Within PET-MAD-S 1.6 (machine-learned potential), Ir2AgCu3Al2 [R3m] (+1% biaxial strain in the (0001) plane) is found to have a strain-induced change in total energy of 2.905 meV per atom and a mean in-plane stress (negative in compression) of 3.476 GPa.
PbHgSSe [P2/m, no. 10] was studied in LDA (remark: doubtful: it includes the strain energy of another functional's geometry), where its E$_{form}$ equals -0.31 eV per atom.
Cs$_4$Ag$_2$AsBi [Amm2, no. 38] was studied in vdW-DF-cx, where its m$_e$* equals 0.22 mₑ.
AgCuHgGeSe$_4$ [Ama2, no. 40] was studied in PET-OMat-S (machine-learned potential), where its transverse acoustic velocity v$_T$ in polycrystalline form equals 1.437 km/s and its Θ$_D$ (elastic) equals 162.9 K.
LuRu$_2$GeSi [I4mm, no. 107] was studied in SevenNet-0 (machine-learned potential), where its K$_0$ equals 147 GPa.
Al5Sb3Te3 [Pmm2] (+0.5% biaxial strain in the (001) plane) was studied in HSE06, where its average volume per atom equals 31.1 Å³ per atom.
Within LDA, La$_5$ZnPb$_3$ [P6$_3$/mcm, no. 193] is found to have a calculated band-gap energy of 0.00 eV.
Within GGA-PBEsol, Ga$_2$Al$_3$As$_4$Sb [Imm2, no. 44] is found to have an E$_{form}$ of -0.31 eV per atom.
Within GGA-PBEsol, Co2Pt2NiAl [C2/m] is found to have an average volume per atom of 12.5 Å³ per atom.
Within r²SCAN+rVV10, CaCrCl$_6$ [R$\bar{3}$, no. 148] is found to have an average volume per atom of 23.3 Å³ per atom.
Within MACE-MPA-0 (machine-learned potential), Hg₄SSeTe₂ [I4̄, #82] is found to have an average volume per atom of 33.0 Å³ per atom.
CuBC$_4$N$_4$ [P$\bar{4}$3m, no. 215] (+2% (110) biaxial strain) was studied in GGA-PBEsol, where its strain-induced change in total energy equals 1.874 meV per atom and its mean in-plane stress (negative in compression) equals 1.096 GPa.
Cs$_2$KRuC$_6$N$_6$ [Fm$\bar{3}$m, no. 225] was studied in GGA-PBEsol, where its magnetic moment equals 0.06 μB/atom.
Mg$_6$Si$_2$NF [Fm$\bar{3}$m, no. 225] (+1.6% (111) biaxial strain) was studied in TPSS, where its average volume per atom equals 16.2 Å³ per atom.
ZrRhPdPt [Pmmm, no. 47] was studied in r²SCAN, where its calculated band-gap energy equals 0.00 eV.
Within SG4, Ti3Ga4 [Immm] is found to have a calculated band-gap energy of 0.00 eV.
MgPd5Sn [P4/mmm] was studied in PET-OMat-S (machine-learned potential), where its frequency of the lowest Γ-point optical mode (negative values denote imaginary frequencies) equals 85.24 1/cm.
Lu$_3$SbO$_3$ [C2/m, no. 12] was studied in SevenNet-l3i5 (machine-learned potential), where its average volume per atom equals 17.5 Å³ per atom.
Cd$_3$Zn$_2$S$_2$Te$_3$ [Imm2, no. 44] was studied in r²SCAN, where its average volume per atom equals 28.3 Å³ per atom.
Pd$_6$SiC$_2$ [P$\bar{6}$, no. 174] was studied in PET-MAD-S 1.6 (machine-learned potential) (remark: without LO-TO splitting), where its highest optical phonon frequency at Γ equals 430 1/cm.
NiTe2 [Pa-3] (on the lattice of PdTe2) was studied in r²SCAN, where its K$_0$ equals 36 GPa. Experiment gives unstrained NiTe2 (P-3m1) a bulk modulus of 53.3 GPa (synchrotron powder XRD at room temperature).
CoPd$_2$ [Cmcm, no. 63] (AFM ↑↓↑↓) was studied in LDA, where its magnetic moment equals 0.00 μB/atom.
Within GGA-PBEsol, LaY$_2$Ni$_4$Zn$_2$ [C2/m, no. 12] is found to have an electronic DOS in a window of about ±0.2 eV centered on the Fermi energy of 0.708 states/eV per atom.
BaGe$_4$O$_9$ [P321, no. 150] (-0.8% (11$\bar{2}$0) biaxial strain) was studied in GGA-PBEsol (remark: without LO-TO splitting), where its highest optical phonon frequency at Γ equals 875 1/cm.
MoTlOF$_2$ [P4/mmm, no. 123] (P4/mmm ordering) was studied in HSE06 (remark: doubtful: the k-mesh, or the interpolation on it, may be too coarse), where its magnetic moment equals 0.14 μB/atom.
Within PET-MAD-S 1.6 (machine-learned potential), La$_4$Zn$_3$ [R$\bar{3}$, no. 148] is found to have an E$_{form}$ of -0.25 eV per atom.
BeMg$_3$S$_2$Se$_2$ [R3m, no. 160] ((10$\bar{1}$0)-plane biaxial strain: -2.25%, cell clamped out of plane) was studied in HSE06 (remark: doubtful), where its m$_e$* equals 0.41 mₑ.
Li$_2$SnSTe$_2$ [P3m1, no. 156] was studied in LDA (VWN), where its electronic DOS in a window of about ±0.2 eV centered on the Fermi energy equals 0.510 states/eV per atom.
Within r²SCAN, MgTe [P4$_2$/mnm, no. 136] (+1% uniaxial deformation along [100]) is found to have a threshold energy for strong absorption (10 per micrometer) of 3.887 eV, a reflectance at 589 nm of 16.85 %, a real refractive index (589 nm) of 2.393, an extinction coefficient at 589 nm of 0.000, a real refractive index (193 nm) of 1.788 and an extinction coefficient at 193 nm of 2.231.
PbZrO$_3$ [R$\bar{3}$, no. 148] (+1.5% uniaxial deformation along [0001]) was studied in MS1, where its calculated direct band gap equals 3.839 eV.
Sc$_2$AlCo$_3$ [R$\bar{3}$m, no. 166] was studied in HSE06 (remark: doubtful: it relaxed to a cell whose proportions differ from the given one's by over 8%), where its average volume per atom equals 13.9 Å³ per atom.
Within r²SCAN, Ba3ScTi2O9 [P-3m1] is found to have an average volume per atom of 13.4 Å³ per atom.